DFT results

| compound | symmetry | theory | modulus of rigidity [GPa] | elastic modulus [GPa] | expt. |
|---|---|---|---|---|---|
| Pd13Te3 | Fd-3m | DFT (r2SCAN) | 25 | 72 | - |
| LaMoO5 | P21/c | DFT (r2SCAN) | 18 | 49 | - |
| Pd7Tl | P4/mmm | DFT (r2SCAN) | 41 | 112 | - |
| KTiW3Si8N16 | Amm2 | DFT (r2SCAN) | 55 | 140 | - |
| K8Hg2In5VTe16 | I-4m2 | r²SCAN+rVV10 | 13 | 33 | - |
| Cs12Ag5BiCuTa5Te24 | F222 | r²SCAN+rVV10 | 5 | 14 | - |
| KAlTe2 | I4/mcm | DFT (r2SCAN) | 13.9 | 34.2 | - |
| Ba4W3S7 | Fm-3m | DFT (r2SCAN) | 21 | 55 | - |
| AgAl5S8 | F-43m | r²SCAN+rVV10 | 37 | 98 | - |
| Sn2(OH)Cl2F3 | P1 | r²SCAN+rVV10 | 16 | 39 | - |
| BiSb3S6 | P21/m | r²SCAN+rVV10 | 12 | 31 | - |
| MnMoO4 (manganese(II) molybdate) | C2/m | r²SCAN+U | 30 | 83 | - |
| TaRu3C | Pm-3m | DFT (PBEsol) | 166 | 424 | - |
| Y3CuO6 | P-1 | DFT (r2SCAN) | 68 | 178 | - |
| D024 ZrPt3 | P63/mmc | DFT (r2SCAN) | 108 | 283 | - |
| Sr6Zn3In2Sn2Se16 | I213 | r²SCAN+rVV10 | 19 | 49 | - |
| P2O3 (diphosphorus trioxide) | P21/c | DFT (r2SCAN) | 9 | 23 | - |
| ZnInAl2AsSe4 | P1 | r²SCAN+rVV10 | 26 | 64 | - |
| SrAg2Si2 | I4/mmm | r²SCAN+rVV10 | 49 | 122 | - |
| GdY6ScSi8O28 | P1 | DFT (r2SCAN) | 63 | 159 | - |
| LaGa2 | P6/mmm | DFT (r2SCAN) | 58 | 137 | - |
| c-trizirconium tetranitride | - | DFT (r2SCAN) | 110 | 277 | Zr3N4 (Pnma): Young's modulus = 171.5 GPa (film, mean of five paired hardness and modulus readings) |
| Na3Fe3Te2O12 | Ia-3d | r²SCAN+rVV10 | 49 | 127 | - |
| CuCrO4 | P-1 | r²SCAN+U+rVV10 | 35 | 86 | - |
| Fe6Ni16Si7 | Fm-3m | DFT (r2SCAN) | 93 | 242 | - |
| Ca3Lu2Ge3O12 garnet | - | DFT (r2SCAN) | 60 | 154 | - |
| Hf3N4 (trihafnium tetranitride) | Pnma | DFT (r2SCAN) | 108 | 278 | - |
| SrAs | Immm | DFT (r2SCAN) | 18 | 46 | - |
| KTlIn6Ga4O16 | P2/m | DFT (r2SCAN) | 65 | 172 | - |
| Zr5Pt2In4 | Pnma | DFT (r2SCAN) | 56 | 146 | - |
| Ca4GeSi | Pmc21 | r²SCAN+rVV10 | 25 | 61 | - |
| Au2SiSe3 | Cc | DFT (PBEsol) | 17 | 42 | - |